{"formula": "Pd2RuLa8C", "sg": "P2/m", "xc": "DFT-r2SCAN", "ωp [eV]": 1.92, "Fermi-surface rms average of vF [×10⁵ m/s]": 2.23, "product of resistivity and mean free path [×10⁻¹⁶ Ω m²]": 32.7, "ħω_p,min [eV]": 1.45, "largest principal plasma frequency [eV]": 2.27, "ρ × λ (best axis) [×10⁻¹⁶ Ω m²]": 24.8}
{"formula": "Pt2La3Si4", "sg": "C2/m", "xc": "DFT-r2SCAN", "elastic tensor component C46 [GPa]": 0.4}
{"formula": "YbSe4Br6", "sg": "P-1", "xc": "r2SCAN+rVV10", "Se–Se nearest-neighbor distance [Å]": 2.34, "shortest Yb–Br distance [Å]": 2.75}
{"formula": "Zr8C3N4", "sg": "C2/m", "xc": "DFT-r2SCAN", "elastic tensor component C46 [GPa]": 0.7}
{"formula": "KTlMoCl6", "sg": "P-31c", "xc": "r2SCAN+U+rVV10", "cell volume per atom [Å^3/atom]": 31}
{"formula": "ZrMn4Al", "sg": "F-43m", "xc": "DFT-r2SCAN", "density of states at the Fermi level [per eV per atom]": 0.71}
{"formula": "FeCrTa2", "sg": "Fm-3m", "xc": "DFT-r2SCAN", "remark": "metallic, and in good metals electrons carry most of the heat", "K/G": 2.09, "longitudinal speed of sound [km s⁻¹]": 5.27, "sound velocity vT (shear mode) [km s⁻¹]": 2.85, "average elastic wave velocity vm [km s⁻¹]": 3.18, "Debye characteristic temperature [K]": 391, "minimal lattice thermal conductivity (k_min) [W m⁻¹ K⁻¹]": 1.0}
{"formula": "C6H8IN3O2", "sg": "P-1", "xc": "r2SCAN+rVV10", "cell volume per atom [Å^3/atom]": 11, "expt.": "volume 11.45 Å³/atom (298 K, diffraction)"}
{"formula": "Ba2MgZn5", "sg": "P1", "xc": "DFT-r2SCAN", "CIELAB lightness L*": 81, "CIE a*": 2, "CIE b*": 2, "CIE 1976 a,b chroma": 3}
{"formula": "CrCdCs2Cl6", "sg": "I4/mmm", "xc": "r2SCAN+U+rVV10", "cell volume per atom [Å^3/atom]": 27}
{"formula": "Zn7Cu5La", "sg": "Imm2", "xc": "DFT-r2SCAN", "reflectance at 450 nm [%]": 62, "reflectance at 550 nm [%]": 65, "reflectance at 633 nm [%]": 65, "reflectance at 650 nm [%]": 65}
{"formula": "Fe3Si", "sg": "Pm-3m", "xc": "DFT-r2SCAN", "bare conduction-electron plasma energy Ep [eV]": 5.49, "lowest bulk plasmon energy [eV]": 19.74, "Q_LSP (−ε′/ε″) at 633 nm": 0.18, "total solar absorptance of an opaque surface [%]": 39, "luminous transmittance of a 10 nm thick film [%]": 20, "mean imaginary dielectric constant ε₂ due to interband transitions at wavelengths of 800 to 2500 nm": 27}
{"formula": "cubic antiperovskite SnCa3N", "xc": "DFT-r2SCAN", "μ_0M_s [T]": 0.044, "spin polarization at EF [%]": -34}
{"formula": "Fe2LiBr6", "sg": "C2/c", "xc": "r2SCAN+U+rVV10", "mean Bader basin volume V_Bader of Li [Å³]": 3.9, "mean Bader basin volume V_Bader of Fe [Å³]": 13.1, "mean Bader basin volume V_Bader of Br [Å³]": 40.1}
{"formula": "Rh14FeMg", "sg": "P4/mmm", "xc": "DFT-r2SCAN", "modulus of rigidity [GPa]": 134, "elastic modulus (E) [GPa]": 340, "Poisson's ratio ν": 0.27, "density [g/cm^3]": 11.5, "B [GPa]": 248, "universal anisotropy factor AU": 0.37}
{"formula": "NbScLaNaO6", "sg": "C2/m", "xc": "DFT-r2SCAN", "Vzz at the Na nucleus [×10²¹ V/m²]": -1.10, "ηQ(Na)": 0.08, "modulus of the sodium nuclear quadrupole coupling e²Qq/h [MHz]": 2.77, "highest NQR transition frequency for Na [MHz]": 1.38, "Vzz at the La nucleus [×10²¹ V/m²]": -14.1, "ηQ(La)": 0.50}